{"compound": "ScNb4C4N", "space_group": "P3m1, #156", "method": "r2SCAN", "volume [Å³ per atom]": 11.3}
{"compound": "Rb4HgGa12Sb6P4", "space_group": "I-43m, #217", "method": "r2SCAN", "volume [Å³ per atom]": 25.0}
{"compound": "palladium hafnium sulfide (Pd2HfS6)", "space_group": "R-3m, #166", "method": "r2SCAN+rVV10", "volume [Å³ per atom]": 19.9}
{"compound": "silver telluride (Ag2Te17)", "space_group": "C2, #5", "method": "r2SCAN+rVV10", "volume [Å³ per atom]": 32.8}
{"compound": "tungsten rhenium nitride (WRe2N)", "space_group": "P-6m2, #187", "method": "r2SCAN", "volume [Å³ per atom]": 12.5}
{"compound": "copper beryllium gallium selenide (CuBeGaSe3)", "space_group": "Cm, #8", "method": "HSE06", "volume [Å³ per atom]": 20.3}
{"compound": "cesium aluminum oxide (Cs4Al2O5)", "space_group": "Pnma, #62", "method": "r2SCAN", "volume [Å³ per atom]": 21.1}
{"compound": "TiNb3Te3I5", "space_group": "Cm, #8", "method": "r2SCAN+rVV10", "volume [Å³ per atom]": 30.0}
{"compound": "Li-Co-Pd compound LiCoPd2", "space_group": "P-6m2, #187", "method": "r2SCAN", "volume [Å³ per atom]": 13.7}
{"compound": "Cu-Cd-Sn compound Cu4CdSn", "space_group": "F-43m, #216", "method": "r2SCAN", "volume [Å³ per atom]": 14.6}
{"compound": "Sn3GeO4", "space_group": "R3, #146", "method": "r2SCAN+rVV10", "volume [Å³ per atom]": 17.1}
{"compound": "ScNb2MoC3H", "space_group": "R3m, #160", "method": "r2SCAN", "volume [Å³ per atom]": 11.2}
{"compound": "W2SiTeSe5", "space_group": "P2, #3", "method": "r2SCAN+rVV10", "volume [Å³ per atom]": 27.0}
{"compound": "LiY2O3", "space_group": "Immm", "method": "r2SCAN", "volume [Å³ per atom]": 11.8}
{"compound": "cadmium zinc selenide (CdZn3Se4)", "space_group": "P-43m, #215", "method": "HSE06", "volume [Å³ per atom]": 24.5}
{"compound": "sodium holmium fluoride (Na9Ho8F33)", "space_group": "P1, #1", "method": "r2SCAN", "volume [Å³ per atom]": 13.2}
{"compound": "Na2InAlGe4", "space_group": "Cc", "method": "r2SCAN+rVV10", "volume [Å³ per atom]": 22.3}
{"compound": "GeSiB23As23", "space_group": "Cm, #8", "method": "r2SCAN+rVV10", "volume [Å³ per atom]": 13.9}
{"compound": "thallium gadolinium titanium oxide (TlGdTi2O6)", "space_group": "Cmc21, #36", "method": "r2SCAN", "volume [Å³ per atom]": 12.8}
{"compound": "mercuric chloride", "space_group": "P63/mmc, #194", "method": "HSE06+D3", "volume [Å³ per atom]": 36.1, "lab value": "HgCl2 (Pnma): volume 27.37 Å³/atom (diffraction)"}
{"compound": "Hf-W-Os compound Hf2WOs", "space_group": "Fm-3m, #225", "method": "r2SCAN", "volume [Å³ per atom]": 17.5}
{"compound": "cesium indium oxide (CsInO2)", "space_group": "Pnma, #62", "method": "r2SCAN", "volume [Å³ per atom]": 21.1}
{"compound": "Sb5Te4", "space_group": "P-3m1, #164", "method": "r2SCAN+D4", "volume [Å³ per atom]": 31.6}
{"compound": "V-Mn-Fe compound V6MnFe3", "space_group": "R-3m, #166", "method": "r2SCAN", "volume [Å³ per atom]": 12.5}
{"compound": "gold gallium aluminum nitride (Au10Ga2Al33N35)", "space_group": "P3m1, #156", "method": "r2SCAN", "volume [Å³ per atom]": 11.4}
{"compound": "Na2MgGeTe4", "space_group": "I-4", "method": "r2SCAN+rVV10", "volume [Å³ per atom]": 33.8}
{"compound": "beta-thallium indium disulfide", "method": "r2SCAN+rVV10", "volume [Å³ per atom]": 27.0, "lab value": "TlInS2 (P63/mmc): volume 23.43 Å³/atom (diffraction)"}
{"compound": "scandium zirconium antimonide (Sc2Zr3Sb3)", "space_group": "P63/mcm, #193", "method": "r2SCAN", "volume [Å³ per atom]": 22.3}
{"compound": "Hg(NH2)Cl", "space_group": "Pmma", "method": "r2SCAN+rVV10", "volume [Å³ per atom]": 14.9}
{"compound": "aluminum hafnium sulfide (Al2HfS4)", "space_group": "P3m1, #156", "method": "r2SCAN+rVV10", "volume [Å³ per atom]": 22.3}
{"compound": "Li2HfMoO6", "space_group": "R3", "method": "r2SCANh", "volume [Å³ per atom]": 10.5}
{"compound": "indium tantalum molybdenum selenide (In2Ta4MoSe10)", "space_group": "P-3m1, #164", "method": "rev-vdW-DF2", "volume [Å³ per atom]": 22.0}